cubic diamond (C), (111) face, 6.2 Å film with H-terminated surfaces; HSE06@PBE; calculated VBM–CBM gap: 3.67 eV; vs experiment: bulk C (diamond, Fd-3m): band gap = 5.45 eV
cubic PdSe2, antimony at the selenium position, substitution level 1/16; optB88-vdW; mean density of states in a window of roughly ±0.4 eV centred on EF: 0.556 states/eV per atom
(110)-oriented MnFe2Co surface in P4mm, 7.9 Å thin film; RPBE; mean density of states in a window of roughly ±0.2 eV centred on EF: 1.159 states/eV per atom; spin polarization P close to the Fermi level: 12.76 %; largest local magnetic moment (spin contribution): 3.015 Bohr magnetons
(001)-oriented epsilon-CoSi surface, 11.0 Å thin film; DFT-PBE; calculated VBM–CBM gap: 0.00 eV
NbAl3, thin (100)-oriented layer, thickness ~8 Å, Ga replacing the outermost Al atoms; DFT-PBEsol; work function: 4.43 eV
Si2CGe in R3m, neutral Ge vacancy (site 1 of 2), 32-atom cell; DFT-PBE; mean density of states in a window of roughly ±0.4 eV centred on EF: 0.196 states/eV per atom
ZnCu2O3 in Pmmn; optB88-vdW; formation enthalpy: -1.00 eV per atom
Sc2Ge4TaNbO16 in C2; DFT-PBEsol; energy relative to the composition-weighted average of ScGe2NbO8 and ScGe2TaO8 in their I-4 forms: 0.028 meV per atom
Al3In2GaSe6, sheet; HSE03 (remark: doubtful: it includes the strain energy of another functional's geometry); E_mix (reference: In5GaSe6 and Al5GaSe6 sheets of the same type): -15.46 meV per atom
Al3In3SbAs4P in Cm; DFT-PBEsol; formation enthalpy: -0.27 eV per atom
InGa2As3 in P3m1, neutral gallium antisite on the arsenic site (site 3 of 6), 36-atom host supercell; DFT-PBE (remark: doubtful: the moment doesn't fit the electron count, so bands are partly filled on this k-mesh); total spin magnetic moment of the cell: 1.656 Bohr magnetons; largest local magnetic moment (spin contribution): 0.138 Bohr magnetons
Ga2TeSe in P6_3mc, isolated sheet, 1 monolayer; rev-vdW-DF2 (remark: doubtful); ionisation energy: 5.64 eV
(010)-oriented WZrSi2 surface in Pmc2_1, 10.0 Å thin film; r2SCAN+SOC; work function: 3.46 eV
WMoS4 in C2/m, sheet, 1 layer; DFT-PBE; electron affinity χ: 4.01 eV
Na4MgZnSi2O8 in P1; DFT-r2SCAN; average distance from Zn to its 4 nearest neighbors: 1.961 angstrom
MoW2S3Te3, isolated sheet; DFT-HSE06 (remark: doubtful: it includes the strain energy of another functional's geometry); E_mix (reference: MoSTe and WSTe sheets of the same type): -3.105 meV per atom
(010)-oriented TiSi surface in Cmmm, 6.3 Å thin film; DFT-PBE; average nearest-neighbor distance: 2.633 angstrom; film thickness (nucleus to nucleus): 4.187 angstrom; minimum interatomic distance: 2.632 angstrom
antiperovskite Y3TlC, indium at the thallium position, substitution level 1/8; PBEsol0; calculated max. energy gap near EF: 1.007 eV; calculated HOMO-LUMO gap: 1.007 eV
(010)-oriented TiSiO4 surface in Cmmm, 9.5 Å thin film; DFT-r2SCAN; calculated VBM–CBM gap: 0.88 eV
(110)-oriented chalcopyrite CuAlTe2 surface, 8.6 Å thin film; DFT-PBE; average nearest-neighbor distance: 2.571 angstrom; film thickness (nucleus to nucleus): 7.262 angstrom; minimum interatomic distance: 2.524 angstrom
Li3Sb in Fm-3m, neutral Sb vacancy, 32-atom cell; PBE0; calculated HOMO-LUMO gap: 0.020 eV; largest local magnetic moment (spin contribution): 0.019 Bohr magnetons
(010)-oriented SnSi2Ge3 surface in Imm2, 12.1 Å film with H-terminated surfaces; DFT-PBE; ionisation energy: 4.25 eV
(11-20)-oriented Sn2STe surface in R-3m, 4.3 Å thin film; PET-OMat-S (machine-learned potential); surface formation energy: 0.11 J/m2
α-GeSe in Pnma, sheet, 1 layer; DFT (LDA); electron affinity χ: 3.71 eV; vs experiment: GeSe (Pnma): electron affinity = 4.27 eV (ionisation energy less the band gap)
RuRhCoAl3 in Amm2; DFT (LDA); mean density of states in a window of roughly ±0.2 eV centred on EF: 0.285 states/eV per atom
In3NPAs in Imm2, neutral oxygen interstitial defect, 30-atom host supercell; DFT-PBE; calculated HOMO-LUMO gap: 0.025 eV
(110)-oriented HfSi2C3 surface in Cmc2_1, 14.9 Å thin film; DFT-PBEsol; surface formation energy: 2.25 J/m2
(110)-oriented InGaSe2 surface in P4/mmm, 8.6 Å thin film; vdW-DF-C09; mean density of states in a window of roughly ±0.2 eV centred on EF: 0.411 states/eV per atom
(11-20)-oriented WMo2CrN4 surface in P-3m1, 4.2 Å thin film; DFT-PBE (remark: doubtful); work function: 4.11 eV
B6P in R-3m, neutral B interstitial, 28-atom cell, P-rich; DFT-r2SCAN; defect formation enthalpy ΔHf: 5.67 eV
NbTi3O8 in Cmmm, neutral oxygen-site vacancy (site 3 of 3), 24-site supercell, all Δμ = 0 relative to the elemental phases; SevenNet-0 (machine-learned potential); defect formation enthalpy ΔHf: 4.85 eV
SrPbMgMoO6 in I-4; AM05; volume per atom: 12.4 Å^3/atom